Calculated properties

Within r²SCAN, the point defect Co_Si (site 5 of 5) in Sn6Si5C (Cm) (site fraction 1/15) is found to have a cell length a of 15.25 Å, a lattice parameter b of 3.987 Å, a unit-cell edge length c of 10.06 Å, a mean dopant-site bond length (CN = 4) of 2.369 Å and a ΔV_atom/V_atom of -1.729 %. Within r²SCAN, the point defect Cd_Zn (next to 5 Ir, 1 Sr and 4 Zn) in Zn7Ir5Sr (C2) (site fraction 1/14) is found to have a cell length a of 10.40 Å, a lattice parameter b of 8.633 Å, a unit-cell edge length c of 5.500 Å, a mean dopant-site bond length (CN = 10) of 2.839 Å and a ΔV_atom/V_atom of 1.236 %. The point defect Pb_Sb (site 2 of 2) in La8Sb5Te (I-4) (site fraction 1/10) was studied in r²SCAN, where its cell length a equals 9.720 Å, its unit-cell edge length c equals 9.750 Å, its mean dopant-site bond length (CN = 8) equals 3.393 Å and its ΔV_atom/V_atom equals 0.543 %. GaInSb2 (Pm) was studied in r²SCAN, where its cell length a equals 7.787 Å, its lattice parameter b equals 4.484 Å and its unit-cell edge length c equals 11.01 Å. Within HSE, the point defect Cr_Si in post-perovskite MgSiO3 (site fraction 1/12) is found to have a cell length a of 2.692 Å, a lattice parameter b of 9.100 Å, a unit-cell edge length c of 6.671 Å, a mean dopant-site bond length (CN = 6) of 1.888 Å and a ΔV_atom/V_atom of 1.034 %. Within r²SCAN, the point defect Se_O (site 2 of 3) in Li2CsH3O3 (P2_1/m) (site fraction 1/12) (remark: doubtful) is found to have a cell length a of 6.464 Å. Within r²SCAN, TiNb2Ga2 (P4/mbm) is found to have a cell length a of 6.871 Å, a unit-cell edge length c of 3.514 Å, a theoretical density of 7.469 g cm⁻³, a mean nearest-neighbour (NN) spacing of 2.577 Å and a smallest interatomic separation of 2.476 Å. Within r²SCAN, a substitutional vanadium impurity at the niobium site in Zn3NbZr4 (P4/mmm) (site fraction 1/4) is found to have a cell length a of 3.369 Å, a unit-cell edge length c of 13.32 Å, a mean dopant-site bond length (CN = 14) of 3.113 Å and a ΔV_atom/V_atom of -0.225 %. Experiment gives MoMgBa2O6 (Fm-3m) a = 8.084 Å. double perovskite MoMgBa2O6 was studied in HSE, where its cell length a equals 8.075 Å, its theoretical density equals 6.192 g cm⁻³, its mean nearest-neighbour (NN) spacing equals 2.124 Å and its average bond length from Ba to its 12 closest atoms equals 2.857 Å. The point defect Se_Te in merenskyite (PdTe2) (site fraction 1/36) was studied in r²SCAN (remark: doubtful: the k-mesh, or the interpolation on it, may be too coarse), where its cell length a equals 4.069 Å and its unit-cell edge length c equals 5.201 Å. Within r²SCAN, the point defect S_B in RhIrBaB2 (I-4m2) (site fraction 1/10) is found to have a cell length a of 3.917 Å, a unit-cell edge length c of 11.57 Å, a mean dopant-site bond length (CN = 4) of 2.343 Å and a ΔV_atom/V_atom of 0.723 %. GaAsS3Se (P1) was studied in r²SCAN, where its cell length a equals 5.671 Å, its lattice parameter b equals 5.779 Å and its unit-cell edge length c equals 6.076 Å. Within r²SCAN, the point defect K_La in Ni2LaO4 (C2/c) (site fraction 1/4) is found to have a cell length a of 8.328 Å, a lattice parameter b of 9.586 Å, a unit-cell edge length c of 5.915 Å, a mean dopant-site bond length (CN = 8) of 2.727 Å and a ΔV_atom/V_atom of 2.251 %. In the lab, CrB2 (P6/mmm) shows a density of 5.15 g/cm³. Within GGA-PBEsol, CrB2 (R-3m) is found to have a cell length a of 2.893 Å, a unit-cell edge length c of 19.03 Å, a theoretical density of 5.315 g cm⁻³, a mean nearest-neighbour (NN) spacing of 1.847 Å and a smallest interatomic separation of 1.671 Å. The point defect Sc_Ti in Co4WTi (P-6m2) (site fraction 1/6) was studied in r²SCAN, where its cell length a equals 4.735 Å, its unit-cell edge length c equals 7.691 Å, its mean dopant-site bond length (CN = 16) equals 2.831 Å and its ΔV_atom/V_atom equals 0.818 %. The point defect Se_P (4-fold site) in orthorhombic WP2 (site fraction 1/24) was studied in r²SCAN, where its cell length a equals 3.188 Å, its lattice parameter b equals 11.21 Å, its unit-cell edge length c equals 5.002 Å, its mean dopant–nearest-neighbour distance equals 2.268 Å and its ΔV_atom/V_atom equals 0.698 %. IrLa6Te2 (P-62m) was studied in GGA-PBEsol, where its cell length a equals 8.708 Å, its unit-cell edge length c equals 4.001 Å, its theoretical density equals 8.094 g cm⁻³, its mean nearest-neighbour (NN) spacing equals 3.127 Å and its average bond length from La to its 2 closest atoms equals 3.105 Å. The point defect Ru_Fe (site 2 of 4) in NiPt4Fe4Mn (P4mm) (x_Ru = 12.5%) was studied in r²SCAN (remark: not the ground state), where its cell length a equals 2.723 Å, its unit-cell edge length c equals 18.41 Å, its mean dopant-site bond length (CN = 12) equals 2.726 Å and its ΔV_atom/V_atom equals 0.397 %. Au4NiMg2 (I4/mmm) was studied in GGA-PBEsol, where its cell length a equals 5.495 Å and its unit-cell edge length c equals 7.896 Å. Within r²SCAN, CuCo6Ti5 (Immm) is found to have a cell length a of 4.045 Å, a lattice parameter b of 6.116 Å, a unit-cell edge length c of 12.04 Å, a theoretical density of 7.318 g cm⁻³, a mean nearest-neighbour (NN) spacing of 2.474 Å and a smallest interatomic separation of 2.447 Å. Within r²SCAN, V3Cr3Mn2 (Pmmm) is found to have a cell length a of 4.031 Å, a lattice parameter b of 4.056 Å and a unit-cell edge length c of 5.713 Å. Bi2O2ClBr (P4mm) was studied in r2SCAN+D3(BJ), where its cell length a equals 3.906 Å and its unit-cell edge length c equals 7.761 Å. IrFe4Cr (F-43m) was studied in GGA-PBEsol (remark: doubtful), where its cell length a equals 6.498 Å. Within r²SCAN, the point defect Cl_C in Hf3CSb (Cmcm) (site fraction 1/6) is found to have a cell length a of 3.564 Å, a lattice parameter b of 11.52 Å, a unit-cell edge length c of 8.944 Å, a mean dopant-site bond length (CN = 6) of 2.523 Å and a ΔV_atom/V_atom of 2.156 %.